Formula & Space group & System & Theory & Theoretical band gap Eg [eV] & experiment \\
\hline
Y2ZnSnN4 & Pm & - & HSE12s & 1.2 & - \\
Ni4Pd3 & I4/mmm & - & BEEF-vdW & 0.0 & - \\
C6H22N2O6P2 & P21/c & - & GW (G₀W₀@r2SCAN) & 9.4 & - \\
SrPd2SnP & I4mm & - & PBEsol+DMFT & 0.0 & - \\
C10H10O4S2 & P-1 & at 4 GPa & HSE06+D3 & 3.6 & - \\
Ti2NbWCo4Al4 & Cm & - & vdW-DF2 & 0.0 & - \\
HfZr3Ni2Ge2Si2 & Cm & at 10 GPa & HSE06 & 0.0 & - \\
Ti2Fe & I4/mmm & - & optB88-vdW & 0.0 & - \\
CdPtF6 & P-31c & - & TM & 2.4 & - \\
HfCrPt6 & P4/mmm & - & LDA & 0.0 & - \\
Li2CdSTe & P3m1 & - & WC & 1.6 & - \\
PtS2F2 & C2/m & - & HSE06 & 0.0 & - \\
Ca2Pd2GaSn3 & Cm & under an applied pressure of 0.5 GPa & GGA-PBEsol & 0.0 & - \\
Ba2Ca2AsBiS & I4mm & - & HSE06 & 1.0 & - \\
TaCuGa2 & P4/mmm & - & HSE06 & 0.0 & - \\
delafossite GaCuO2 & R-3m & - & rVV10 & 1.0 & band gap 2.55 eV (powder, optical absorption) \\
Ta2CoB2 & Immm & in the unit cell of Mo2CoB2 & LDA & 0.0 & - \\
Cs2PoI6 & Fm-3m & - & r2SCAN+D3(BJ)-ATM & 1.8 & - \\
N2O & Pnma & +2.25% shear deformation between [001] and [100] & DD-r2SCANH & 10.9 & - \\
Mg4IrPtAl2 & P-6m2 & ε_biax = +2% in the (0001) plane & WC+SOC & 0.0 & - \\
CdBr2 & - & 2D sheet & GGA-PBEsol & 3.3 & - \\
Hf3Mn4Al & R-3m & - & PBEsol+SOC & 0.0 & - \\
La5Sn4 & C2/m & - & HSE06 & 0.0 & - \\
Ni2Fe2Co2Pd & Cm & R3m order with 25% unlike pairs & HSE06 & 0.0 & - \\